Calculated properties

We ran DFT (r2SCAN) on Nb2Ru3SnGe (R3m) and found that its calculated band-gap energy is 0.2 eV. We ran DFT (PBEsol) on VRuP (Pmmn) (remark: the magnetic order is undecided) and found that its net magnetic moment μ is 0.0 Bohr magnetons per atom. When MgAs4 (P2_1/c) is calculated with r2SCAN+rVV10, the mass density is 4.66 g/cm^3, the energy above the lowest-energy combination of other phases is -39 meV atom⁻¹ and the energy of cohesion is 3.11 eV/atom. Measurements on MgAs4 (P41212) find a density of 4.62 g/cm³. We ran DFT (r2SCAN) on Heusler LiAg2In and found that its mass density is 7.90 g/cm^3, its energy above the lowest-energy combination of other phases is -16 meV atom⁻¹, its energy of cohesion is 2.64 eV/atom and its N(E_F) is 0.27 per eV per atom. When LiInS2 (Pna21) is calculated with DFT (r2SCAN), the ΔE_f is -1.1 eV/atom. When tetragonal Sr2NiOsO6 is calculated with DFT (r2SCAN), the mass density is 7.16 g/cm^3, the energy above the lowest-energy combination of other phases is -32 meV atom⁻¹, the energy of cohesion is 5.42 eV/atom and the N(E_F) is 0.46 per eV per atom. We ran r2SCAN+U+rVV10 on MnMoO4·H2O (C2/c) and found that its mass density is 3.52 g/cm^3 and its energy above the lowest-energy combination of other phases is 40 meV atom⁻¹. When SmPd2In (Fm-3m) is calculated with DFT (PBE), the mass density is 9.72 g/cm^3, the energy above the lowest-energy combination of other phases is 36 meV atom⁻¹ and the N(E_F) is 0.61 per eV per atom. We ran DFT (PBE) on β′-TiCu4 and found that its volume per atom is 13 A^3/atom. When CoZn (P4/mmm) is calculated with DFT (r2SCAN), the maximum on-site magnetic moment is 1.49 Bohr magnetons, the magnetic polarization J is 0.67 T, the modulus of the electron spin polarization P(E_F) is 1 % and the energetic preference for ferromagnetism over the lowest-lying alternative ordering is 27.8 meV per magnetic atom. We ran DFT (r2SCAN) on Ho3Hg (Pmc2_1) (remark: 4f moments left out) and found that its net magnetic moment μ is 0.0 Bohr magnetons per atom. We ran DFT (PBE) on KAs4O6Br (P6/mmm) and found that its volume per atom is 19 A^3/atom. Experiment gives KAs4O6Br (P6/mmm) a volume of 17.86 Å³/atom (diffraction).